DFT results

SnGeSTe (Pm, monoclinic), +1.5% uniaxial strain along [010] by r²SCAN+rVV10 → volume 27 Å³ per atom
Na2TeF6 (P312, trigonal) by PET-MAD-S 1.6+D3(BJ) (machine-learned potential) → volume 15 Å³ per atom
Zr3RuSi3 (C2/m) by DFT (PBEsol) → volume 17 Å³ per atom
La2AsN (P4/mmm), +1.2% uniaxial strain along [110] by PBEsol+D3 → volume 24 Å³ per atom
Cu2HgSiSTe3 (Cm) by DFT (PBEsol) → volume 25 Å³ per atom
LaTaO4 (Cmc21) by DFT (r2SCAN) → volume 14 Å³ per atom [expt.: volume 13.72 Å³/atom (diffraction)]
ZnCd4S5 (R3m, rhombohedral), +0.8% biaxial strain in the (0001) plane by DFT (PBEsol) → volume 24 Å³ per atom
MoW2Si5C8 (R3m, rhombohedral) by DFT (PBEsol) → volume 11 Å³ per atom